First-principles data

Formula, Symmetry, Case, Functional, Volume [Å³ per atom], experimental value
Ba₂In₂O₅ (barium indate), Ima2, under biaxial strain of +2% in the (001) plane, MS-B86bl, 17.9, unstrained Ba2In2O5 (Ima2): volume 16.97 Å³/atom (diffraction)
PtSnTe3S, P3m1, +0.5% uniaxial strain along [11-20], r2SCAN+D3(BJ), 26.2, -
TaCoNiCu, Pmmm, -, PET-OMat-S (machine-learned potential), 12.6, -
CaGeF₆, Fm-3m, -, HSE, 16.7, -
Ti2Ru3AgAl2, I-4m2, -, r2SCAN+SOC, 14.3, -
LaLuInF₇, Amm2, -, GGA-PBEsol, 18.0, -
GaAl₃BP₅, R3m, under biaxial strain of +1% in the (0001) plane, GGA-PBEsol, 18.9, -
Ta₂CSb, P6₃/mmc, -, optB88-vdW, 16.1, -
Ag3SbO4, P-43n, +2% uniaxial strain along [110], GGA-PBEsol, 15.0, -
Hf₂RuCu, Fm-3m, +0.8% axial strain in the [110] direction, HSE, 17.1, -
KH₂SI, Pmma, -, GGA-PBEsol, 29.0, -
CuO, F-43m, -1.2% uniaxial strain along [110], MS-B86bl, 11.4, unstrained CuO (C2/c): volume 10.11 Å³/atom (diffraction)
Nb₈Hf, I4/mmm, -, SCAN+rVV10, 18.1, -
ordered Hg₀.₃₇₅Zn₀.₆₂₅S₀.₆₂₅Se₀.₃₇₅, P3m1, -, GGA-PBEsol, 22.5, -
KZnSb, P-6m2, -, WC, 31.0, KZnSb (P63/mmc): volume 31.24 Å³/atom (diffraction)
ordered SrMo₀.₅W₀.₅O₃, P-1, -, vdW-DF3-opt1, 12.5, -
Rb₂LiSb, F-43m, -, r²SCAN, 34.3, -
PbRuTeO₆, P312, -, MACE-MPA-0 (machine-learned potential), 14.9, -
WNi₃, I4/mmm, -, EAM (force field), 11.8, -
PS, C2/c, 3 GPa, PET-MAD-S 1.6+D3(BJ) (machine-learned potential), 20.1, PS (C2/c) at ambient pressure: volume 23.57 Å³/atom (diffraction)
Pb3SnO6, R-3, -, HSE, 14.3, -
ordered Sn₀.₄Si₀.₁Ge₀.₅, R3m, -, GGA-PBEsol, 27.1, -
rocksaline MgMoN₂, -, under biaxial strain of +4.5% in the (10-10) plane, r2SCAN+D3(BJ), 10.2, "unstrained MgMoN2 (P63/mmc): volume 9.68 Å³/atom (298 K, diffraction)"
Ti₄GaGe, P4/mmm, -, MACE-MPA-0 (machine-learned potential), 16.1, -